Calculated properties

DFT-HSE06 run on C7H4Ag2O6S (P-1) finished: calculated min. direct gap = 4.14 eV, calculated band gap including spin-orbit coupling = 4.09 eV
r2SCAN shifted to the HSE06 gap run on MgMoO4 (P2/c) finished: n∞ = 2.16, electronic part of the relative permittivity (εel) = 4.67, RI at 589 nm = 2.25, long-wavelength birefringence = 0.058, birefringence at 589 nm = 0.051, Abbe's number = 18; vs experiment: MgMoO4 (C2/m): refractive index 1.83 (powder, at 589 nm, middle principal value, grain immersion in white light)
r2SCAN+rVV10 run on AgHI2 (Pccm) finished: hole eff. mass (a direction) = 0.76 m_e, b-axis hole effective mass = 1.2 m_e, effective mass of holes in the c direction = 1.3 m_e
DFT-r2SCAN run on Sr4PdGa (C2/c) finished: DOS(EF) = 0.56 per eV per atom